Computed values

CHGNet 0.3.0 (machine-learned potential) gives CGe2Si in R3m, No. 160 (at 6 GPa) an atomic volume of 15 Å3/atom.
MACE-MPA-0 (machine-learned potential) predicts that ordered Cd0.2Hg0.8S in I-4m2, No. 119 has an atomic volume of 27 Å3/atom.
MACE-MPA-0 (machine-learned potential) gives MoVSn2S8 in C2/m an atomic volume of 22 Å3/atom.
GGA-PBE predicts that InTe in Pnnm has an atomic volume of 34 Å3/atom. Measurements on InTe (Fm-3m) find a volume of 29.22 Å³/atom (diffraction).
SCAN predicts that the strontium lead silicide SrPb2Si2 in P-3m1, No. 164 has an atomic volume of 29 Å3/atom.
PET-OMat-S (machine-learned potential) predicts that the zirconium chromium boride Zr2CrB2 in P4/mbm, No. 127 (+1% biaxial strain in the (001) plane) (remark: not the ground state) has an atomic volume of 13 Å3/atom.
PET-OMat-S (machine-learned potential) gives Al2As4Ga3InP2 in P1, No. 1 (-1% uniaxial strain along [100]) an atomic volume of 23 Å3/atom.
PET-OMat-S (machine-learned potential) gives Pb3SSe2SnTe in Pmm2, No. 25 an atomic volume of 30 Å3/atom.
GGA-PBEsol gives the tantalum nitride Ta3N5 in Imm2, No. 44 (+3% biaxial strain in the (001) plane) an atomic volume of 12 Å3/atom. As measured, unstrained Ta3N5 (Cmcm) has a volume of 12.82 Å³/atom (diffraction).
GGA-PBE predicts that the lanthanum iridium germanide LaIrGe3 in I4mm, No. 107 has an atomic volume of 20 Å3/atom.
PBE+D3(BJ) gives IrCuAs2I2 in P21/c (at 2 GPa) an atomic volume of 21 Å3/atom.
DFT-LDA gives ordered Ti0.5Zr0.5S2 in P-3m1, No. 164 (-1.2% biaxial strain in the (0001) plane) an atomic volume of 19 Å3/atom.